## In2Al2As2SbP (space group P1), 67% unlike-species pairs, P1 ordering
MACE-MPA-0 (machine-learned potential) results
longitudinal wave speed c_L in a polycrystal: 4.606 km/s
transverse sound velocity v_t of the polycrystalline aggregate: 2.422 km/s
elastic Debye temperature θ_D: 269.0 K

## CsCl-type PdCu, under 3 GPa pressure
revPBE results
volume per atom: 13.8 Å^3/atom
experiment: PdCu (Pm-3m) at ambient pressure: volume = 13.34 Å³/atom (diffraction)